Simulation summary

According to HISS, WO3 (P-42_1m, tetragonal) ((100) biaxial strain, ε = -2.25%) has a volume per atom of 13.4 Å^3/atom. Experimentally, unstrained WO3 (P21/c) has a volume of 13.24 Å³/atom (diffraction).
At the PBEsol level, SnThK2Se2S2 (P2/m, monoclinic) shows a volume per atom of 29.0 Å^3/atom.
According to LAK, WMoRh2 (Pmmm) has a volume per atom of 15.1 Å^3/atom.
According to PBEsol, Ir2CaSiGe (I4mm, tetragonal) has a volume per atom of 17.0 Å^3/atom.
According to vdW-DF-cx, AlCa2Ba (P4/mmm, tetragonal) has a volume per atom of 36.2 Å^3/atom.
At the AM05 level, PtZrY (P4/nmm, tetragonal) shows a volume per atom of 23.6 Å^3/atom.
According to PBEsol, BaCa3O4 (Cmmm) has a volume per atom of 15.4 Å^3/atom.
At the r²SCAN level, Pt2Si3Ge (Pm, monoclinic) shows a volume per atom of 16.4 Å^3/atom.
At the LDA level, VRh7 (Fm-3m) shows a volume per atom of 13.1 Å^3/atom.
At the PBE0 level, Sc3LiAl2 (P4/mmm) shows a volume per atom of 19.8 Å^3/atom.
According to PET-OMat-S (machine-learned potential), TiSrP2O8 (C2/m, monoclinic) has a volume per atom of 13.5 Å^3/atom. In the lab, TiSrP2O8 (C2/c) shows a volume of 12.90 Å³/atom (293 K, diffraction).
At the PET-OMat-S (machine-learned potential) level, CdZn3Mg2Se2Te4 (C2, monoclinic) shows a volume per atom of 29.9 Å^3/atom.
According to HSE06, TiMo2Si3 (Amm2, orthorhombic) (uniaxially strained by +1.5% along [010]) has a volume per atom of 14.2 Å^3/atom.
At the B3PW91 level, Al2InYN4 (I-4, tetragonal) ((001) biaxial strain, ε = +1.5%) shows a volume per atom of 13.3 Å^3/atom.
According to LDA, ZnCd3Te4 (P3m1, trigonal) has a volume per atom of 32.0 Å^3/atom.
According to SCAN+rVV10, Ba3STe2 (I4/mmm, tetragonal) has a volume per atom of 39.9 Å^3/atom.